Task: estimate the GW (G0W0 from HSE06) result for SiC (space group P3m1) (+1.5% biaxial strain in the (11-20) plane).
Answer: theoretical lowest direct band-gap energy E_dir 4.179 eV
Experiment gives unstrained SiC (cubic, F-43m) a smallest direct gap of 6.0 eV (300 K).

Q: What does r2SCANh give for trigonal B2Al4P5As (space group #156) (biaxial ε∥ = -0.75%, (0001) plane)?
A: The theoretical lowest direct band-gap energy E_dir is 1.612 eV, the energy relative to the unstrained structure is 1.408 meV per atom and the average in-plane normal stress (+ tensile, − compressive) is -1.590 GPa.

Task: estimate the DD-PBE0 result for tetragonal Li2ZnGeSe4 (space group #121).
Answer: theoretical lowest direct band-gap energy E_dir 2.444 eV
When Li2ZnGeSe4 (Pc) is measured, the band gap is 2.5 eV (powder, diffuse reflectance).

Task: estimate the DD-RSH-CAM result for orthorhombic MgCdZn4Se2Te4 (space group #21) (+1.2% shear deformation between [100] and [010]).
Answer: theoretical lowest direct band-gap energy E_dir 2.402 eV